| Compound | Symmetry | Case | expt. | Functional | Remark | Result |
|---|---|---|---|---|---|---|
| GaIn4Te3Se2 | C2/m, monoclinic | - | - | PBEsol | - | electronic DOS in a window of about ±0.4 eV centered on the Fermi energy 0.441 states/eV per atom |
| Ba2Au4Zn3Ga | P-4m2 | neutral H interstitial, 30-atom cell, from the pure elements | - | HSE06 | doubtful: it includes the strain energy of another functional's geometry | formation energy 0.2 eV |
| PbBa2 | Pnma, orthorhombic | - | - | PET-OMat-S (machine-learned potential) | - | volume per atom 46 Å³ per atom |
| Ni5SiAs | P4/mmm | - | - | LDA | - | electronic DOS in a window of about ±0.4 eV centered on the Fermi energy 0.541 states/eV per atom |
| BaAs2Te2Se6 (110) | P-1, triclinic | 13.0 Å film | - | r2SCAN | - | calculated Eg^dir 1.204 eV |
| Li2EuGeS4 | I-42m | (100) surface, 9.7 Å film | bulk Li2EuGeS4 (tetragonal, I-42m): band gap = 2.54 eV | HSE06 | - | calculated band gap 1.9 eV |
| ZnCa2NAs | P2_1/m, monoclinic | - | - | PBEsol | doubtful | orientationally averaged electronic relative permittivity εr,∞ 9.941; polarization-averaged long-wavelength refractive index 3.153 |
| eulytine (bismuth orthosilicate) | - | iridium-for-silicon substitution (Ir_Si), 1 in 6 | undoped Bi4Si3O12 (I-43d): optical gap = 4.35 eV (single crystal, transmission cut-off wavelength) | HSE06 | doubtful | calculated largest spacing between adjacent energy levels near the Fermi level 2.465 eV |
| MoRh2O6 | P4_2/mnm, tetragonal | - | volume = 10.68 Å³/atom (diffraction) | r2SCAN | - | volume per atom 11 Å³ per atom |
| CuHf2Bi3 | P-4m2 | Hg substituting for Cu, 1 in 4 | - | r2SCAN | - | lattice parameter along the a axis 4.057 angstrom; cell parameter along the c axis 8.738 angstrom; mean dopant–neighbour distance over the 8 closest atoms 3.052 angstrom; ΔV/V (per-atom volumes) 1.831 % |
| Ga2ZnPt2 (100) | P4/mbm, tetragonal | 3.5 Å film | - | r2SCAN | - | E_surf 1.5 J m⁻² |
| Al6TiSc | P4/mmm, tetragonal | neutral titanium vacancy (V_Ti), 64-atom cell, from the pure elements | - | r2SCAN+D3(BJ)-ATM | - | formation energy 1.7 eV |